Simulation summary

Compound	Symmetry	Case	experiment	Theory	Remark	Result
orthorhombic AlGaSbAs	No. 25	-	-	r2SCAN meta-GGA	-	average volume per atom 25.9 Å³/atom
CoPt7	Fm-3m	+1% biaxial strain in the (001) plane	-	r2SCAN meta-GGA	-	average volume per atom 15.1 Å³/atom
orthorhombic Pt4TiZr2Si4	No. 71	-	-	HSE06 hybrid DFT	-	calculated band gap 0.00 eV
ZrTi2MoN4	R3m	-1% biaxial strain in the (0001) plane	-	PET-MAD-S 1.6 (machine-learned potential)	-	average volume per atom 10.2 Å³/atom
hexagonal NbNaTe2	No. 187	-	-	vdW-DF-cx	-	Voigt–Reuss–Hill shear modulus 27.70 GPa; modulus of elasticity (Hill average) 70.41 GPa; elastic constant C11 99.97 GPa; elastic constant C12 28.88 GPa; elastic constant C13 28.66 GPa
tetragonal Pd5Ni7Ti2Sc2	No. 121	biaxially strained by +3% in the (001) plane, cell otherwise fixed	-	r2SCAN meta-GGA	-	DOS near EF (about ±0.4 eV) 0.795 states/eV per atom; strain energy Es 26.18 meV/atom; avg. in-plane stress (+ = tension) 10.05 GPa
Hf3VCo2Ge3	Amm2	-	-	r2SCAN meta-GGA	-	ΔEf -0.57 eV/atom
orthorhombic BeLi2SiTe4	No. 40	-	-	SevenNet-0 (machine-learned potential)	-	transverse elastic wave velocity in the polycrystal 1.410 km s⁻¹; elastic Debye temperature θD 156.4 K
trigonal NbTaMn4O9	No. 158	-	-	r2SCAN meta-GGA	-	largest local spin magnetic moment μ_spin 4.515 μB
monoclinic ZrGeO4	No. 8	-	ZrGeO4 (I41/a): highest zone-centre phonon = 802 cm⁻¹ (powder, Raman spectroscopy)	rigid-ion Morse (force field)	without LO-TO splitting	highest optical phonon frequency at Γ 1027 cm^-1
TaW2Ag	Fm-3m	-	-	DFT (PBEsol)	doubtful	avg. Fermi velocity vF 2.399 10⁵ m/s
orthorhombic Ge4SPoTe2	No. 42	biaxially strained by +2.4% in the (001) plane	-	HSE06 hybrid DFT	-	calculated minimum direct energy gap 0.616 eV; strain energy Es 7.580 meV/atom; avg. in-plane stress (+ = tension) 1.779 GPa
rhombohedral Cd5Mg2Te7	No. 160	biaxially strained by +2.25% in the (0001) plane, cell otherwise fixed	-	r2SCAN meta-GGA	-	average electron effective mass 0.11 m_0
tetragonal CuNpNO	No. 129	-	-	HSE06 hybrid DFT	-	largest local spin magnetic moment μ_spin 3.117 μB
tetragonal Zn3CoTi8	No. 123	shear strain of +1.5% between the [110] and [001] directions	-	DFT (PBEsol)	-	DOS near EF (about ±0.4 eV) 0.897 states/eV per atom; spin polarisation of the electronic states near the Fermi level -0.48 %; largest local spin magnetic moment μ_spin 0.374 μB; strain energy Es 1.017 meV/atom; shear component of the stress tensor 1.476 GPa
orthorhombic Ag4Pd4La3	No. 71	-	-	r2SCAN+D3(BJ)-ATM+SOC	-	calculated band gap 0.00 eV
tetragonal GaKSe2	No. 122	keeping the KInSe2 lattice	-	DFT (PBEsol)	-	average electron effective mass 0.28 m_0
trigonal Mg5CdS5Se	No. 156	-	-	vdW-DF3-opt2	-	calculated minimum direct energy gap 2.126 eV
Ti3Mo5	P4/mmm	+1.2% biaxial strain in the (110) plane	-	r2SCAN meta-GGA	-	a-axis lattice constant 3.140 angstrom; c lattice constant 12.86 angstrom; density 8.169 g/cm3; mean nearest-neighbor separation 2.677 angstrom; minimum first-shell distance around Ti 2.703 angstrom; first-shell Ti bond distance (max.) 3.172 angstrom
Ta3Ti3WIr5	Cmm2	at 10 GPa	-	HSE06 hybrid DFT	-	calculated band gap 0.00 eV
hexagonal NbS	No. 187	biaxially strained by +2% in the (10-10) plane, cell otherwise fixed	-	DFT-LDA	-	DOS near EF (about ±0.2 eV) 0.672 states/eV per atom; avg. Fermi velocity vF 5.387 10⁵ m/s
orthorhombic MgCd3S2Te2	No. 25	biaxially strained by -1.6% in the (100) plane	-	DFT (PBEsol)	-	average volume per atom 28.3 Å³/atom
Sr2Pt4Si3	I-4m2	-3% biaxial strain in the (100) plane, other dimensions held	-	r2SCAN meta-GGA	-	mean nearest-neighbor separation 2.541 angstrom; minimum first-shell distance around Si 2.334 angstrom; first-shell Si bond distance (max.) 2.532 angstrom
KLiTlAs	R3m	-	-	PET-OMAD-S (machine-learned potential)	-	softest optical mode frequency at q = 0 (negative if unstable) 76.51 cm^-1
1T-PtS2	-	-	formation enthalpy = -108.8 kJ/mol	r2SCAN+D3(BJ)	-	ΔEf -0.51 eV/atom
trigonal V2Se3	No. 163	-	-	MS1	-	calculated band gap 0.00 eV
rhombohedral BiInK2I6	No. 146	-	-	HSE06 hybrid DFT	-	average volume per atom 48.2 Å³/atom
orthorhombic PdHf2P	No. 63	-	-	r2SCAN meta-GGA	-	average volume per atom 18.5 Å³/atom
rhombohedral Y2S2Se	No. 166	keeping the Bi2S2Se lattice	-	rev-vdW-DF2	-	bulk modulus K 24 GPa
orthorhombic Ga3Sr4Si	No. 25	-	-	r2SCAN meta-GGA	-	calculated band gap 0.00 eV
WSn2S6	C2/m	-2% uniaxial strain along [010]	-	r2SCAN+rVV10	-	first-shell W bond distance (max.) 2.448 angstrom; mean lateral strain ε_lat 0.331 %
Fe4Ni3	I4/mmm	-2.4% uniaxial strain along [001]	-	PET-OMat-S (machine-learned potential)	-	strain energy Es 3.403 meV/atom; uniaxial stress (+ tensile, − compressive) -3.762 GPa